DFT results

Compound	Space group	Case	observed	Functional	Result
hexagonal MoSeTe	P63mc, No. 186	2D sheet, 2 layers	-	r2SCAN	theoretical electronic band gap 0.8 eV
orthorhombic Ta2O5 (tantalum pentoxide)	Cmmm, No. 65	-	Ta2O5 (Amm2): band gap 4.0 eV (powder, diffuse reflectance)	HSE06@PBE	theoretical maximum gap around the Fermi energy 3.950 eV; theoretical occupied-unoccupied gap 3.950 eV
FeSbO4	I41md	(110) surface, 9.4 Å film	-	PBE	maximum local spin moment 2.679 Bohr magnetons
2H-tin disulfide	-	2D sheet, 4 layers	SnS2 (P-3m1): ionisation energy 6.44 eV (single crystal, 300 K, slight surface contamination, possible band bending, XPS)	revPBE+D3(BJ)	VBM depth below vacuum 6.3 eV